Task: estimate the r²SCAN result for Fe3Pd13 (Im-3m).
Answer: shear modulus 65 GPa and Young's modulus 175 GPa

Task: estimate the r²SCAN+rVV10 result for In24CrSi11S36 (P1).
Answer: volume 24.9 Å³ per atom

Task: estimate the r²SCAN+rVV10 result for Al4CO4 (Cmc21).
Answer: formation energy -2.53 eV per atom
When it is measured, the formation enthalpy is -2303 kJ/mol (powder, 298.15 K, vapour pressure measurements).

Q: What does r²SCAN give for ErNbN2 (R-3m)?
A: The formation energy is -1.64 eV per atom.

Q: What does LDA give for Ti6Ge5 (Ibam)?
A: The shear modulus is 98 GPa and the Young's modulus is 242 GPa.

Task: estimate the HSEsol result for Lu12Y11AgO24(O2)12 (Cm).
Answer: density 7.49 g/cm³ and energy above competing phases 42 meV/atom

Q: What does r²SCAN give for half-Heusler MnPdSb (F-43m)?
A: The density is 7.87 g/cm³, the energy above competing phases is -70 meV/atom, the cohesive energy is 3.77 eV/atom and the states at Fermi level is 0.30 per eV per atom.

Q: What does r²SCAN with independent particles and HSE06's gap, at long wavelengths give for BiMg2VO6 (Cmcm) (gap: HSE06, wavelength: 589, thickness: 500)?
A: The long-wave refractive index by independent particles is 2.00 and the long-wave birefringence by independent particles is 0.053.

Task: estimate the GW (G0W0 from HSE06) result for Au2SnO3 (P2_12_12_1) (start: HSE06).
Answer: computed band gap 1.30 eV

Q: What does r²SCAN+U give for MgGaVO4 (P4122)?
A: The density is 4.81 g/cm³ and the energy above competing phases is -11 meV/atom.

Task: estimate the r²SCAN+rVV10 result for SrTe2 (I4/mcm).
Answer: bulk modulus 37 GPa

Q: What does r²SCAN give for tetragonal double perovskite Ba2HoTaO6?
A: The elongation of the equilibrium shape is 1.05, the flatness of the equilibrium shape is 1, the share of the equilibrium shape on its main form of face is 26 %, the mean surface energy of the equilibrium shape is 1.25 J/m², the formation energy of a 5 nm particle is -3.349 eV per atom and the sphericity of the equilibrium shape is 0.93.

Q: What does r²SCAN give for Ni21Sn2B6 (Fm-3m)?
A: The density is 8.84 g/cm³, the energy above competing phases is -25 meV/atom, the cohesive energy is 5.11 eV/atom and the states at Fermi level is 0.55 per eV per atom.

Q: What does r²SCAN give for YMoN2 (P6_3/mmc) (without spin polarization)?
A: The density is 7.48 g/cm³, the cohesive energy is 5.81 eV/atom and the states at Fermi level is 0.896 per eV per atom.

Task: estimate the r²SCAN+rVV10 result for BaGaBi2 (Cmcm).
Answer: formation energy -0.52 eV per atom

Task: estimate the r²SCAN+rVV10 result for Y4AgTe (Pnma).
Answer: shear modulus 28 GPa and Young's modulus 73 GPa